Q: What does PBEsol give for InB$_{3}$N$_{4}$ [P-43m]?
A: The CBM effective mass is 0.92 m_e.

Task: estimate the r²SCAN+D3(BJ) result for ReVS3Se [P3m1].
Answer: lowest optical phonon frequency at Γ (imaginary shown as negative) 37.36 1/cm

Task: estimate the PET-MAD-S 1.6 (machine-learned potential) result for Na$_{2}$HfBrI$_{5}$ [I4mm].
Answer: cell volume per atom 44 Å³/atom

Task: estimate the PBEsol result for CaYCuSe$_{3}$ [Cmcm] (remark: without LO-TO splitting).
Answer: highest optical phonon frequency at Γ 216 1/cm

Q: What does r²SCAN+D3(BJ) give for ZrS2Br2 [C2/m] (+2% biaxial strain in the (001) plane)?
A: The lowest optical phonon frequency at Γ (imaginary shown as negative) is 59.02 1/cm.

Task: estimate the r2SCAN result for LaYGa$_{2}$ [Amm2].
Answer: ρ(300 K) 88 μΩ-cm

Task: estimate the r2SCAN result for Ca$_{2}$MgS$_{3}$ [P-3m1].
Answer: cell volume per atom 21 Å³/atom

Task: estimate the PBEsol result for YSc$_{2}$AlN$_{4}$ [R-3m] (-0.8% biaxial strain parallel to (10-10)).
Answer: lowest optical phonon frequency at Γ (imaginary shown as negative) 140.7 1/cm

Q: What does HSE06 give for Ti$_{5}$VNiPd [Pmm2] (+4.5% biaxial strain parallel to (100))?
A: The theoretical electronic band gap is 0.0 eV.

Task: estimate the LDA result for V$_{2}$WNb$_{2}$ [R-3m].
Answer: density of states N(E) averaged over approximately E$_{F}$ ± 0.2 eV 1.300 states/eV per atom

Q: What does PBEsol give for SrBaCu2As2 [P-3m1]?
A: The bulk modulus B is 62 GPa.

Q: What does revTPSS give for SrPbFeNbO$_{6}$ [F-43m] (remark: not the ground state)?
A: The magnetization M is 0.5 μB/atom.

Q: What does PET-OMAD-S (machine-learned potential) give for BSi$_{2}$Sb [I-42d] (remark: without LO-TO splitting)?
A: The highest optical phonon frequency at Γ is 720 1/cm.

Task: estimate the r2SCAN result for Rb2NaRhH6 [P-3m1].
Answer: cell volume per atom 18 Å³/atom

Task: estimate the r2SCAN result for IrTaO4 [I41md].
Answer: a-axis lattice constant 6.756 Å, c 5.970 Å, crystallographic density D$_{x}$ 10.66 g/cm³ and average nearest-neighbor distance 1.970 Å

Task: estimate the MS0 result for HfPt4 [I4/m] (remark: doubtful: it includes the strain energy of another functional's geometry).
Answer: formation energy -0.8 eV/atom

Q: What does HSE06 give for L12 Ni$_{3}$Sn?
A: The cell volume per atom is 13 Å³/atom.
In the lab, it shows a volume of 13.03 Å³/atom (diffraction).

Q: What does PBEsol+D3 give for CsKS [F-43m] (remark: doubtful)?
A: The hole eff. mass (directional harmonic avg.) is 2.236 m_e.

Q: What does rigid-ion Morse (force field) give for BaMgO$_{2}$ [Pnma]?
A: The isotropic shear modulus μ (Hill approximation) is 36.68 GPa, the VRH Young's modulus is 95.41 GPa, the E − E(P4/nmm) is 29.65 meV/atom, the ν (Hill average) is 0.300, the polycrystalline P-wave velocity is 5.024 km/s and the v$_{t}$ (polycrystal) is 2.683 km/s.

Q: What does SOGGA give for tetragonal LaNbO$_{4}$ (uniaxial strain ε = +1.5% along [001])?
A: The cell volume per atom is 14 Å³/atom.
Experiment gives unstrained LaNbO4 (C2/c) a volume of 13.85 Å³/atom (diffraction).

Q: What does r2SCAN give for NiCuSb$_{2}$ [P-3m1] (-2% biaxial strain parallel to (11-20))?
A: The a-axis lattice constant is 4.022 Å, the c is 5.003 Å, the crystallographic density D$_{x}$ is 8.508 g/cm³, the average nearest-neighbor distance is 2.546 Å, the shortest Sb–neighbor distance in the first coordination shell is 2.590 Å and the maximum distance from Sb to its first-shell neighbors is 2.720 Å.
In experiments on unstrained NiCuSb2 (P-3m1), a = 4.057, c = 5.134 Å (300 K, synchrotron powder XRD).

Task: estimate the r2SCAN result for CsKBi$_{2}$O$_{4}$ [C2].
Answer: average nearest-neighbor distance at the 4-coordinate Bi site 2.203 Å

Task: estimate the WC result for WMn$_{2}$Ga [Fm-3m].
Answer: density of states N(E) averaged over approximately E$_{F}$ ± 0.2 eV 0.772 states/eV per atom, Fermi velocity averaged over the Fermi surface 1.990 10⁵ m/s, spin polarisation in the vicinity of the Fermi level -82.79 % and maximum spin magnetic moment on a single atom 0.643 μ_B

Task: estimate the HSE12 result for In2Al2PAs3 [P-4m2] (+2% biaxial strain in the (110) plane, other dimensions held).
Answer: theoretical electronic band gap 1.6 eV

Q: What does LAK give for Hf2CSb [R-3m]?
A: The density of states N(E) averaged over approximately E$_{F}$ ± 0.2 eV is 0.452 states/eV per atom and the Fermi velocity averaged over the Fermi surface is 5.741 10⁵ m/s.

Task: estimate the PBEsol result for Rh$_{3}$Sb [I4/mmm] (remark: without LO-TO splitting).
Answer: highest optical phonon frequency at Γ 219 1/cm

Q: What does mBEEF give for MoW$_{2}$AlN$_{4}$ [P3m1]?
A: The cell volume per atom is 11 Å³/atom.

Task: estimate the PBEsol result for Hf$_{3}$Ti$_{2}$In [Cmmm].
Answer: density of states N(E) averaged over approximately E$_{F}$ ± 0.2 eV 1.227 states/eV per atom

Task: estimate the Stillinger-Weber (force field) result for Cd$_{3}$HgSTe$_{3}$ [Pm].
Answer: isotropic shear modulus μ (Hill approximation) 20.86 GPa, VRH Young's modulus 54.36 GPa, ν (Hill average) 0.303, polycrystalline P-wave velocity 3.426 km/s, v$_{t}$ (polycrystal) 1.821 km/s and Θ$_{D}$ (elastic) 191.9 K

Task: estimate the LDA result for LiZn$_{2}$GaS$_{4}$ [I-42m].
Answer: formation energy -1.0 eV/atom

Task: estimate the MS-B86bl result for LiCaAs [P4/nmm] (remark: doubtful).
Answer: hole eff. mass (directional harmonic avg.) 1.309 m_e

Q: What does HSE06 give for Sr$_{3}$FeNb$_{2}$O$_{9}$ [P-3m1]?
A: The magnetization M is 0.3 μB/atom.